Computed values

At the r2SCAN level, Sc2Fe3Ir [P63/mmc] shows an atomic volume of 15.2 Å^3/atom.
At the r2SCAN+rVV10 level, Tl2Bi2SnS6 [P-31m] shows an atomic volume of 27.4 Å^3/atom.
According to r2SCAN+rVV10, Ca3Y3MgTe8 [R-3m] has an atomic volume of 31.8 Å^3/atom.
According to r2SCAN, MnCu3Au2 [Fddd] has an atomic volume of 14.2 Å^3/atom.
According to r2SCAN, Mn7P4 [P-6m2] has an atomic volume of 12.6 Å^3/atom.
In experiments on BaNdFe2O5 (P4/mmm), the volume is 13.40 Å³/atom (diffraction). According to r2SCAN+U, BaNdFe2O5 [P4/mmm] has an atomic volume of 13.3 Å^3/atom.
According to r2SCAN, LaMgIn5 [P4/mmm] has an atomic volume of 26.9 Å^3/atom.
According to r2SCAN, BaMgIrZn2 [P4/mmm] has an atomic volume of 24.1 Å^3/atom.